{"compound": "MgZn2S3", "space_group": "Immm", "method": "LDA", "calculated E_gap [eV]": 0.22}
{"compound": "Al3As2Sb", "space_group": "P3m1", "system": "+2% biaxial strain in the (0001) plane", "method": "PBEsol", "lowest optical-branch frequency at the BZ center (negative for an imaginary mode) [cm⁻¹]": 51.82, "isotropic average of the lattice thermal conductivity tensor at 300 K [W m⁻¹ K⁻¹]": 32.56, "phonon thermal conductivity perpendicular to the c-axis at 300 K [W m⁻¹ K⁻¹]": 37.19, "lattice thermal conductivity κL along c at 300 K [W m⁻¹ K⁻¹]": 23.30, "isotropic average of the lattice thermal conductivity tensor at 300 K in the absence of isotopic disorder [W m⁻¹ K⁻¹]": 32.92}
{"compound": "HgPbSTe", "space_group": "#25", "system": "on the lattice of CdHgSTe", "method": "r2SCAN", "remark": "without LO-TO splitting", "maximum zone-center phonon frequency (no LO-TO splitting) [cm⁻¹]": 282}
{"compound": "CaAgMgSi2", "space_group": "I-4m2", "system": "on the lattice of CaAgZnSi2", "method": "HSE06", "lowest optical-branch frequency at the BZ center (negative for an imaginary mode) [cm⁻¹]": 122.8}
{"compound": "CdSiPBi", "space_group": "#24", "method": "r2SCAN", "lattice constant a [Å]": 5.876, "b lattice parameter [Å]": 6.254, "cell parameter along the c axis [Å]": 11.62, "crystal density [g/cm^3]": 5.918, "mean nearest-neighbour distance [Å]": 2.474, "distance from cadmium to the closest atom in its first coordination shell [Å]": 2.642}
{"compound": "L12 Ni3Cr", "method": "PBEsol", "average volume per atom [Å³ per atom]": 10.7}
{"compound": "magnesium bismuth telluride (MgBi2Te4)", "space_group": "#166", "method": "HSE06+D3(BJ)", "calculated lowest direct band-gap energy E_dir [eV]": 0.971, "directionally averaged hole effective mass (harmonic mean) [mₑ]": 0.170, "shear modulus (VRH average) [GPa]": 26.47, "isotropic Young's modulus in the Voigt–Reuss–Hill (VRH) scheme [GPa]": 66.37, "single-crystal elastic constant C11 [GPa]": 85.69, "single-crystal elastic constant C12 [GPa]": 25.77}
{"compound": "intermetallic RuPtCuAl", "space_group": "#47", "method": "HSE06", "remark": "without LO-TO splitting", "maximum zone-center phonon frequency (no LO-TO splitting) [cm⁻¹]": 311}
{"compound": "titanium tin selenide (Ti2SnSe6)", "space_group": "#164", "system": "on the lattice of Hf2SnSe6", "method": "PBEsol+DMFT", "largest long-lived d-shell local moment in the paramagnetic state [Bohr magnetons]": 0.052, "largest instantaneous d-shell magnetic moment [Bohr magnetons]": 1.433}
{"compound": "ordered TiMnAl1.5Ga0.5", "space_group": "#107", "method": "PBEsol", "alloy formation enthalpy from the P4/mmm parent compounds TiMnAl2 and TiMnGa2 [meV/atom]": -2.802, "Voigt-Reuss-Hill Poisson ratio ν_VRH": 0.247, "longitudinal sound speed in the polycrystalline material [km/s]": 6.734, "transverse acoustic velocity vT in polycrystalline form [km/s]": 3.901, "Debye temperature derived from elastic moduli [K]": 533.3}
{"compound": "PtSeTe", "space_group": "#164", "system": "-0.75% uniaxial strain along [1-100]", "method": "rVV10", "remark": "without LO-TO splitting", "maximum zone-center phonon frequency (no LO-TO splitting) [cm⁻¹]": 190}
{"compound": "intermetallic Y2Ag3", "space_group": "#139", "method": "SevenNet-0 (machine-learned potential)", "average volume per atom [Å³ per atom]": 22.8}
{"compound": "hexagonal diamond silicon", "system": "+1.5% biaxial strain in the (0001) plane", "method": "PBEsol", "remark": "without LO-TO splitting", "maximum zone-center phonon frequency (no LO-TO splitting) [cm⁻¹]": 495, "experiment": "unstrained Si (4-layer polytype, P63/mmc): highest zone-centre phonon 516 cm⁻¹ (powder, Raman at room temperature)"}
{"compound": "NbAu4", "space_group": "I4/m", "method": "LDA", "average DOS within approximately ±0.2 eV of the Fermi level [states/eV per atom]": 0.916}
{"compound": "α-tantalum hemicarbide", "method": "LDA", "remark": "doubtful: it includes the strain energy of another functional's geometry", "heat of formation [eV per atom]": -0.63, "experiment": "formation enthalpy -210 kJ/mol (298.15 K)"}
{"compound": "magnesium silver tin selenide (MgAg2SnSe4)", "space_group": "#121", "system": "+0.5% biaxial strain in the (100) plane", "method": "HSE06", "remark": "without LO-TO splitting", "maximum zone-center phonon frequency (no LO-TO splitting) [cm⁻¹]": 279}